## H2TaNbSe6 in R3
PBE+D3(BJ) results
theoretical electronic band gap: 0.00 eV

## rock-salt RbBr in Fm-3m, at 2 GPa
r²SCAN results
theoretical electronic band gap: 5.18 eV
observed: RbBr (rocksalt, Fm-3m) at ambient pressure: band gap = 7.4 eV

## W2S3Se, 2D sheet, uniaxial strain of -1.5% parallel to the shortest primitive vector
r²SCAN results
theoretical electronic band gap: 2.04 eV

## TaMo3CN in Cm, #8, +2.25% biaxial strain in (001), no Poisson relaxation
GGA-PBEsol results
theoretical electronic band gap: 0.00 eV

## Hf2PtNiGe2 in P-4m2, +2% biaxial strain in the (001) plane
r2SCAN0 results
theoretical electronic band gap: 1.29 eV

## CoPtCu2Al8 in C222, #21
GGA-PBEsol results
theoretical electronic band gap: 0.00 eV

## tin(II) oxide in Pmn2_1, #31
HSE06@PBE results
theoretical electronic band gap: 2.00 eV
observed: SnO (P4/nmm): band gap = 0.7 eV (indirect, approximate)

## HgCdSeTe in Pmm2, #25
GGA-PBEsol results
theoretical electronic band gap: 0.00 eV

## Zn5Se4Te in I-4m2, #119, strained +1.5% in shear between [110] and [001]
AM05 results
theoretical electronic band gap: 1.18 eV

## α-lithium iodate, -2% biaxial strain parallel to (0001)
PW91 results
theoretical electronic band gap: 2.33 eV
observed: unstrained LiIO3 (P63): band gap = 4.37 eV (298 K)

## calcium diiodide in Pnnm, #58, +1.6% axial strain in the [010] direction
GW (G0W0@PBE) results
theoretical electronic band gap: 5.47 eV
observed: unstrained CaI2 (P-3m1): band gap = 6.0 eV

## rhombohedral potassium iodate, initial symmetry R3m
GGA-PBE results
theoretical electronic band gap: 2.39 eV
observed: KIO3 (P1): optical gap = 4.02 eV (single crystal, 298 K, optical absorption edge)

## In2AlAs3 in I-4m2, #119
HSE06 results
theoretical electronic band gap: 1.13 eV

## wurtzite zinc telluride
PBEsol+D3(BJ) results
theoretical electronic band gap: 1.04 eV
observed: ZnTe (P63mc): band gap = 2.3 eV (nanostructure, micro-photoluminescence of single nanowires at room temperature)

## Mo6Cu7 in R-3m, #166
GGA-PBE results
theoretical electronic band gap: 0.00 eV

## VSn2S2Se4 in Cm, #8
PBE+D3(BJ) results
theoretical electronic band gap: 0.00 eV